Computed values

Calculations on Na3Y3NpSe8 (space group R-3m) with r2SCAN+rVV10 yield a volume of 26.8 Å³/atom.

Calculations on Ti6MoNi5 (space group Immm) with r²SCAN yield a volume of 13.8 Å³/atom.

Calculations on Mn2Sc3Si3 (space group Cmcm, No. 63) with r²SCAN yield a volume of 16.9 Å³/atom.

With r²SCAN, we obtain for WSb2O6 (space group Aea2, No. 41) a volume of 14.2 Å³/atom. In the lab, WSb2O6 (P-1) shows a volume of 14.04 Å³/atom (295 K, diffraction).